{"formula": "Ni5Cu4", "sg": "P-3m1", "xc": "DFT (r2SCAN)", "bulk modulus [GPa]": 192}
{"formula": "Bi3AsTe3", "sg": "R3m", "xc": "r2SCAN+rVV10", "bulk modulus [GPa]": 38}
{"formula": "Rb2GeF6", "sg": "P-3m1", "xc": "DFT (r2SCAN)", "bulk modulus [GPa]": 30}
{"formula": "La3LuSe6", "sg": "Pnnm", "xc": "DFT (r2SCAN)", "bulk modulus [GPa]": 63}
{"formula": "Sr3Cu2Ge3", "sg": "Cmcm", "xc": "DFT (r2SCAN)", "bulk modulus [GPa]": 50}
{"formula": "CdGa4P4S", "sg": "R3m", "xc": "r2SCAN+rVV10", "bulk modulus [GPa]": 84}
{"formula": "Ba2Ag2Te3", "sg": "C2/m", "xc": "r2SCAN+rVV10", "bulk modulus [GPa]": 38}
{"formula": "La5Cu4As4O4Cl2", "sg": "I4/mmm", "xc": "DFT (r2SCAN)", "bulk modulus [GPa]": 84}
{"formula": "VPd6Cd", "sg": "P4/mmm", "xc": "DFT (r2SCAN)", "bulk modulus [GPa]": 167}
{"formula": "W2Al3Ge", "sg": "P1", "xc": "DFT (r2SCAN)", "bulk modulus [GPa]": 181}
{"formula": "KAuS", "sg": "Cmcm", "xc": "r2SCAN+rVV10", "bulk modulus [GPa]": 22}
{"formula": "Ge3SbTe6", "sg": "P21/m", "xc": "r2SCAN+rVV10", "bulk modulus [GPa]": 28}
{"formula": "TiTc", "sg": "Pm-3m", "xc": "DFT (r2SCAN)", "bulk modulus [GPa]": 217}
{"formula": "Tl3NbO4", "sg": "P63", "xc": "DFT (r2SCAN)", "bulk modulus [GPa]": 5}
{"formula": "Y12Co5Bi", "sg": "Immm", "xc": "DFT (r2SCAN)", "bulk modulus [GPa]": 56}
{"formula": "Sc6NpO12", "sg": "R-3", "xc": "DFT (r2SCAN)", "bulk modulus [GPa]": 170}
{"formula": "Ba2IrO3", "sg": "Immm", "xc": "DFT (r2SCAN)", "bulk modulus [GPa]": 109}
{"formula": "ordered MgSe0.5S0.5", "sg": "P-4m2", "xc": "DFT (r2SCAN)", "bulk modulus [GPa]": 54}
{"formula": "LaMnO(AsO4)", "sg": "P-1", "xc": "DFT (r2SCAN)", "bulk modulus [GPa]": 63}
{"formula": "ordered Sr0.2Ca0.8O", "sg": "R-3m", "xc": "DFT (r2SCAN)", "bulk modulus [GPa]": 111}
{"formula": "Ir3Si", "sg": "I4/mcm", "xc": "DFT (r2SCAN)", "bulk modulus [GPa]": 321}
{"formula": "Zr3NbC4", "sg": "C2/m", "xc": "DFT (PBEsol)", "bulk modulus [GPa]": 257}
{"formula": "CuGe2P3", "sg": "Cc", "experiment": "CuGe2P3 (alloy, F-43m): bulk modulus 86.7 GPa", "xc": "DFT (r2SCAN)", "bulk modulus [GPa]": 90}
{"formula": "FeSbO4 (iron antimonate)", "sg": "Cmmm", "xc": "r2SCAN+U", "bulk modulus [GPa]": 203}